Computed values

When I2 Se1 Sn2 in R-3m, #166 is calculated with r²SCAN+rVV10, the cell volume per atom is 35 A^3/atom. We ran DFT-PBEsol on Ac2 Cs1 Na1 O4 in P3m1, #156 and found that its cell volume per atom is 20 A^3/atom. When C1 I3 Y3 in P2_1/m, #11 is calculated with r²SCAN+rVV10, the cell volume per atom is 28 A^3/atom. When Ca4 Ga3 Si5 in P-6m2, #187 is calculated with DFT-r2SCAN, the cell volume per atom is 21 A^3/atom. When B2 Be1 Nb2 in P4/mbm, #127 is calculated with DFT-r2SCAN, the cell volume per atom is 11 A^3/atom. Experimentally, Ba3 S5 Ti1 (I4/mcm) has a volume of 27.40 Å³/atom (diffraction). We ran r²SCAN+rVV10 on Ba3 S5 Ti1 in I4/mcm, #140 and found that its cell volume per atom is 27 A^3/atom. When Rh9 Y2 Zn8 in R-3m, #166 is calculated with DFT-r2SCAN, the cell volume per atom is 16 A^3/atom. When Rh1 Te3 in C2/m, #12 is calculated with r²SCAN+D4, the cell volume per atom is 27 A^3/atom. Experimentally, K1 O1 Tl1 (C2/m) has a volume of 23.41 Å³/atom (diffraction). We ran DFT-r2SCAN on K1 O1 Tl1 in Cm, #8 and found that its cell volume per atom is 24 A^3/atom. When Sr2Mg3Hg5 in P4/mbm is calculated with DFT-r2SCAN, the cell volume per atom is 25 A^3/atom. In experiments on NaBaP (P-62m), the volume is 28.37 Å³/atom (diffraction). We ran DFT-r2SCAN on NaBaP in P4/nmm and found that its cell volume per atom is 28 A^3/atom. When B1 Se2 Ta2 in R-3m, #166 is calculated with r²SCAN+D4, the cell volume per atom is 18 A^3/atom.